First-principles data

According to optB86b-vdW, Zn$_{3}$MgSSe$_{2}$Te (No. 6) has an average volume per atom of 24.5 Å3/atom. At the r2SCAN meta-GGA level, CuAu-ordered GaP$_{0.5}$As$_{0.5}$ shows an average volume per atom of 21.5 Å3/atom. According to GGA-PBE, MoZrN$_{2}$ (No. 164) ((0001) biaxial strain, ε = -1.5%) has an average volume per atom of 10.9 Å3/atom. According to PET-OMAD-S (machine-learned potential), ordered In$_{0.75}$Al$_{0.25}$As (No. 8) (ordered Cm structure with 46% unlike-atom pairs) has an average volume per atom of 26.8 Å3/atom. According to PBE+D3(BJ), Nb2WMoSe8 (Imm2) (+1% biaxial strain in the (010) plane) has an average volume per atom of 20.8 Å3/atom. At the GGA-PBE level, Al$_{2}$CoRu (No. 99) shows an average volume per atom of 12.7 Å3/atom. According to rev-vdW-DF2, PbGe$_{2}$SnTe$_{5}$ (No. 156) ((0001) biaxial strain, ε = +2%) has an average volume per atom of 30.7 Å3/atom. At the SevenNet-0 (machine-learned potential) level, MoTaCN (No. 156) shows an average volume per atom of 10.9 Å3/atom. According to GGA-PBEsol, SnHfSr$_{2}$O$_{6}$ (No. 123) has an average volume per atom of 13.6 Å3/atom. According to GFN1-xTB (tight binding), ordered Mo$_{0.75}$W$_{0.25}$S$_{2}$ (No. 44) (uniaxial [100] strain of +0.5%) (remark: doubtful: it relaxed to a cell whose proportions differ from the given one's by over 8%) has an average volume per atom of 17.6 Å3/atom. According to CHGNet 0.3.0 (machine-learned potential), CoMg5O6 (P3m1) has an average volume per atom of 12.3 Å3/atom. According to GGA-PBEsol, TiZrCa$_{2}$O$_{6}$ (No. 123) has an average volume per atom of 12.6 Å3/atom. At the GGA-PBEsol level, GeSi$_{2}$O$_{6}$ (No. 21) ((001) biaxial strain, ε = +1.6%) shows an average volume per atom of 14.7 Å3/atom. At the PET-OMat-S (machine-learned potential) level, PdCoFe$_{2}$ (No. 123) shows an average volume per atom of 12.7 Å3/atom. According to GGA-PBEsol, YN (P-6m2) has an average volume per atom of 14.4 Å3/atom. Measurements on YN (Fm-3m) find a volume of 14.65 Å³/atom (diffraction). According to MACE-MPA-0 (machine-learned potential), AlInMg$_{2}$O$_{5}$ (No. 194) has an average volume per atom of 11.7 Å3/atom. At the CHGNet 0.3.0 (machine-learned potential) level, RuSr$_{2}$O$_{2}$S$_{2}$ (No. 139) ((110) biaxial strain, ε = +0.75%) shows an average volume per atom of 18.3 Å3/atom. At the SevenNet-l3i5+D3(BJ) (machine-learned potential) level, Hf2ZrTiSe8 (I-42m) shows an average volume per atom of 23.1 Å3/atom. According to GGA-PBEsol, tetragonal Pb$_{2}$CsCl$_{5}$ (at 2 GPa) has an average volume per atom of 26.9 Å3/atom. In experiments on Pb2CsCl5 (I4/mcm) at ambient pressure, the volume is 30.19 Å³/atom (223 K, diffraction). According to GGA-PBE, VScSi$_{2}$ (No. 31) ((001) biaxial strain, ε = +1%) has an average volume per atom of 15.7 Å3/atom. At the MACE-MPA-0 (machine-learned potential) level, Cd$_{2}$PbS$_{3}$ (No. 1) (remark: doubtful: the cells may differ in a second way, such as a distortion that only some of them made, so their differences needn't come from the stated change) shows an average volume per atom of 26.1 Å3/atom. At the r2SCAN+rVV10 level, Hf$_{2}$BiKO$_{6}$ (No. 225) shows an average volume per atom of 13.6 Å3/atom. At the GGA-PBEsol level, GaIn$_{2}$P$_{3}$ (No. 44) shows an average volume per atom of 23.5 Å3/atom. According to GGA-PBE, palladium ditelluride (No. 205) has an average volume per atom of 24.8 Å3/atom. In the lab, PdTe2 (P-3m1) shows a volume of 23.90 Å³/atom (113 K, diffraction).